DFT results

Q: What does PBEsol give for YSc2In2N5 in R-3m (-0.8% biaxial strain in the (0001) plane)?
A: The a is 3.254 Å, the cell parameter along the c axis is 39.95 Å, the D_calc is 6.507 g/cm³, the nearest-neighbor distance averaged over all atoms is 2.283 Å, the shortest center-to-vertex distance in the Y coordination polyhedron is 2.365 Å and the largest Y–ligand distance in the first coordination shell is 2.365 Å.

Q: What does PBE give for ordered PtGe0.375Si0.625 in Pm (+1% biaxial (001) strain at constant perpendicular cell length)?
A: The density of states within about 0.4 eV of the Fermi energy is 0.278 states/eV per atom, the strain energy Es is 2.865 meV per atom and the average in-plane normal stress (+ tensile, − compressive) is 3.371 GPa.

Task: estimate the SevenNet-0 (machine-learned potential) result for a 2D sheet of WReS4 (uniaxial ΔL/L0 = -2% along the in-plane direction orthogonal to a shortest lattice vector).
Answer: strain energy Es 2.471 meV per atom and uniaxial stress (tension positive) -1.387 N/m

Task: estimate the PBE result for CdMgZn2Se4 in P-42m (+1.6% biaxial strain in the (110) plane) (remark: doubtful).
Answer: static dielectric constant 10.4

Q: What does r²SCAN+rVV10 give for Ag2TaNbO6 in R-3?
A: The ΔHf is -2.19 eV/atom.

Q: What does PBE+D3(BJ) give for a 2D sheet of ordered In0.5Ga0.5Se (isotropic in-plane strain of +4%)?
A: The strain energy Es is 22.19 meV per atom and the mean normal membrane stress (tension positive) is 2.536 N/m.

Q: What does r²SCAN give for Co3Ir in Pmm2 ((001)-plane biaxial strain: +3%)?
A: The density of states within about 0.2 eV of the Fermi energy is 0.867 states/eV per atom, the spin polarisation in the vicinity of the Fermi level is -57.81 % and the largest on-site spin moment is 2.113 μB.

Task: estimate the PBE result for a 2D sheet of gallium telluride (GaTe) (isotropic in-plane strain of +0.8%).
Answer: electron affinity χ 3.90 eV

Q: What does rev-vdW-DF2 give for Ge2InSbTe5 in Cm?
A: The ΔHf is -0.11 eV/atom.

Task: estimate the LDA result for Pb2SnCd2S5 in R3m.
Answer: V/N 22.2 Å3/atom

Task: estimate the AM05 result for hcp Ag in P63/mmc (+0.75% biaxial strain in the (0001) plane).
Answer: calculated Eg 0.00 eV
Measurements on unstrained Ag (phase not stated) find a band gap of 0 eV (a metal, no gap).

Q: What does GFN1-xTB (tight binding) give for AlB5N6 in P-62m (remark: doubtful)?
A: The harmonic mean of the directional hole effective masses is 1.472 m_e.

Q: What does PBE give for alpha-sodium hydroxide in Cmcm?
A: The a is 3.436 Å, the cell parameter along the c axis is 3.422 Å, the D_calc is 1.947 g/cm³, the nearest-neighbor distance averaged over all atoms is 1.425 Å, the shortest center-to-vertex distance in the O coordination polyhedron is 0.970 Å and the largest O–ligand distance in the first coordination shell is 0.970 Å.
As measured, it has a = 3.404 Å (alpha, orthorhombic, 300 K, Cmcm setting, synchrotron powder X-ray diffraction, on the paper's own axes) and a density of 2.03 g/cm³.

Task: estimate the r²SCAN result for SnGe2O6 in C222 (at 4 GPa) (remark: doubtful).
Answer: harmonic mean of the directional hole effective masses 3.221 m_e

Task: estimate the PBEsol result for lanthanum ferrite (LaFeO3) in P-3m1.
Answer: ΔHf -2.07 eV/atom
In the lab, LaFeO3 (Pnma) shows a formation enthalpy of -2.848 eV/atom (298 K).

Task: estimate the PBEsol result for MgGeV2O8 in Amm2 (on the lattice of MgSiV2O8).
Answer: calculated direct gap Eg,dir 0.717 eV